PBE+U gives monoclinic BaAgCoF6 (Cc) a lattice parameter a of 5.851 angstrom, a b lattice parameter of 10.19 angstrom, a c-axis length of 10.56 angstrom and a cell angle beta (conventional cell) of 90.00 °.

r²SCAN+D3(BJ) gives monoclinic ZnSCl (P2_1/m) a lattice parameter a of 3.746 angstrom, a b lattice parameter of 4.658 angstrom, a c-axis length of 6.517 angstrom, a density ρ of 3.925 g cm⁻³, an average nearest-neighbor distance of 2.386 angstrom and a cell angle beta (conventional cell) of 98.64 °.

rev-vdW-DF2 predicts that rhombohedral BePbSTe (R3m) has a lattice parameter a of 3.413 angstrom, a c-axis length of 27.49 angstrom, a density ρ of 6.751 g cm⁻³, an average nearest-neighbor distance of 2.373 angstrom, a minimum first-shell distance around Pb of 2.822 angstrom and a maximum first-shell Pb–neighbour separation r_max of 2.822 angstrom.

In experiments on unstrained SiC (51R, R3m), a = 3.073, c = 128.18 Å and the density is 3.218 g/cm³ (300 K). DFT (PBE) gives 51R-silicon carbide ((0001)-plane biaxial strain: +1.5%) a lattice parameter a of 3.141 angstrom, a c-axis length of 128.7 angstrom, a density ρ of 3.087 g cm⁻³, an average nearest-neighbor distance of 1.903 angstrom, a minimum first-shell distance around Si of 1.900 angstrom and a maximum first-shell Si–neighbour separation r_max of 1.918 angstrom.

r2SCAN meta-GGA predicts that monoclinic VCuCl2F (C2/m) (P = 1.5 GPa) has a lattice parameter a of 7.958 angstrom, a b lattice parameter of 6.759 angstrom, a c-axis length of 6.676 angstrom, a density ρ of 3.930 g cm⁻³, an average nearest-neighbor distance of 2.232 angstrom and a minimum first-shell distance around Cu of 2.394 angstrom.

DFT (PBEsol) gives monoclinic Ru2Ni2CuAl5 (P2/m) (under uniaxial strain of -2.4% in the [001] direction) a lattice parameter a of 6.395 angstrom, a b lattice parameter of 3.051 angstrom, a c-axis length of 6.387 angstrom, a density ρ of 6.907 g cm⁻³, an average nearest-neighbor distance of 2.494 angstrom and a minimum first-shell distance around Al of 2.465 angstrom.

DFT (PBE) predicts that trigonal Cd4SeTe3 (P3m1) has a lattice parameter a of 4.607 angstrom, a c-axis length of 15.07 angstrom, a density ρ of 5.464 g cm⁻³, an average nearest-neighbor distance of 2.796 angstrom, a minimum first-shell distance around Cd of 2.690 angstrom and a maximum first-shell Cd–neighbour separation r_max of 2.873 angstrom.

Measurements on Cu3Sn (Pmmn) find a = 4.32, b = 5.49, c = 4.74 Å (diffraction, on the paper's own axes). Measurements on unstrained Cu3Sn (orthorhombic Cu3Ti type, Pmmn) find a density of 8.9 g/cm³. DFT (PBEsol) predicts that epsilon-Cu3Sn (Pmmn) (+3.6% biaxial strain in the (001) plane) has a lattice parameter a of 4.417 angstrom, a b lattice parameter of 5.640 angstrom, a c-axis length of 4.561 angstrom, a density ρ of 9.043 g cm⁻³, an average nearest-neighbor distance of 2.591 angstrom and a minimum first-shell distance around Sn of 2.669 angstrom.

DFT (PBEsol) gives tetragonal PbSrTi2O6 (P4mm) (under uniaxial strain of +3% in the [110] direction) a lattice parameter a of 3.947 angstrom, a c-axis length of 7.806 angstrom, a density ρ of 6.649 g cm⁻³, an average nearest-neighbor distance of 2.075 angstrom, a minimum first-shell distance around O of 1.854 angstrom and a maximum first-shell O–neighbour separation r_max of 2.043 angstrom.

DFT (PBE) gives orthorhombic CoNi3Si8 (Cmmm) (under uniaxial strain of -2% in the [001] direction) a lattice parameter a of 7.643 angstrom, a b lattice parameter of 10.93 angstrom, a c-axis length of 3.754 angstrom, a density ρ of 4.868 g cm⁻³, an average nearest-neighbor distance of 2.320 angstrom and a minimum first-shell distance around Si of 2.307 angstrom.

DFT (PBE) gives trigonal SnGe2Se2Te (P3m1) (under uniaxial strain of -0.75% in the [11-20] direction) a lattice parameter a of 4.145 angstrom, a c-axis length of 10.74 angstrom, a density ρ of 5.735 g cm⁻³, an average nearest-neighbor distance of 2.793 angstrom, a minimum first-shell distance around Te of 2.834 angstrom and a maximum first-shell Te–neighbour separation r_max of 2.847 angstrom.

DFT (PBEsol) predicts that rhombohedral GeSi3C4 (R3m) has a lattice parameter a of 2.934 angstrom, a c-axis length of 35.09 angstrom, a density ρ of 3.902 g cm⁻³ and an average nearest-neighbor distance of 1.832 angstrom.